Calculated properties

crystal; symmetry; system; experiment; functional; result
Ge2O6Pt; P-31m; temperature: 300; -; r2SCAN meta-GGA; "lattice thermal conductivity κ_L in the c direction at 300 K from the phonon BTE with the r2SCAN functional 51.31 W/m-K; κ_L(isotopically pure)/κ_L(natural) − 1 (r2SCAN, 300 K) 3.4 %"
GeN4SnZn2; I-42m; temperature: 300; -; r2SCAN+rVV10; "lattice thermal conductivity κ_L in the c direction at 300 K from the phonon BTE with the r2SCAN functional 48.07 W/m-K; Δκ_L/κ_L from natural to isotopically pure composition (r2SCAN+vdW, 300 K) 12.5 %"
Ba11Cd6Sb12; C2/m; temperature: 300; -; r2SCAN+rVV10; lattice thermal conductivity κ_L in the c direction at 300 K from the phonon BTE with the r2SCAN functional 0.44 W/m-K
ordered Mg0.375Zn0.625O; Pmn21; temperature: 300; -; r2SCAN meta-GGA; lattice thermal conductivity κ_L in the c direction at 300 K from the phonon BTE with the r2SCAN functional 28.60 W/m-K
SeTe2; C2; temperature: 300; -; r2SCAN+rVV10; lattice thermal conductivity κ_L in the c direction at 300 K from the phonon BTE with the r2SCAN functional 2.83 W/m-K
β-cristobalite-type GeO2; I-42d; temperature: 300; GeO2 (P42/mnm): thermal conductivity = 52.9 W/(m K) (film, 1100 nm, along c, 300 K, time-domain thermoreflectance); r2SCAN meta-GGA; lattice thermal conductivity κ_L in the c direction at 300 K from the phonon BTE with the r2SCAN functional 7.99 W/m-K
ZnGeN2; P-4m2; temperature: 300; -; r2SCAN meta-GGA; lattice thermal conductivity κ_L in the c direction at 300 K from the phonon BTE with the r2SCAN functional 63.50 W/m-K
O4RhTa; I41md; temperature: 300; -; r2SCAN meta-GGA; lattice thermal conductivity κ_L in the c direction at 300 K from the phonon BTE with the r2SCAN functional 15.50 W/m-K
LiBeP; P63mc; temperature: 300, grain: 20; -; r2SCAN+rVV10; lattice thermal conductivity κ_L in the c direction at 300 K from the phonon BTE with the r2SCAN functional 11.73 W/m-K
K2CuVSe2S2; P-1; temperature: 300; -; r2SCAN meta-GGA; lattice thermal conductivity κ_L in the c direction at 300 K from the phonon BTE with the r2SCAN functional 0.40 W/m-K
Sr3GeO5; P4/ncc; temperature: 300; -; r2SCAN meta-GGA; lattice thermal conductivity κ_L in the c direction at 300 K from the phonon BTE with the r2SCAN functional 2.16 W/m-K
GaAlSb2; R3m; temperature: 300; -; r2SCAN+rVV10; lattice thermal conductivity κ_L in the c direction at 300 K from the phonon BTE with the r2SCAN functional 38.04 W/m-K